Calculated properties

As measured, PbTe (Fm-3m) has a band gap of 0.19 eV (rock salt, 4 K, earlier experiment). rock-salt PbTe (space group Fm-3m, cubic) was studied in rVV10, where its calculated bandgap energy equals 0.8 eV. TbN (space group Fm-3m, cubic) was studied in HSE06+D3 (remark: 4f levels left out), where its calculated bandgap energy equals 0.7 eV.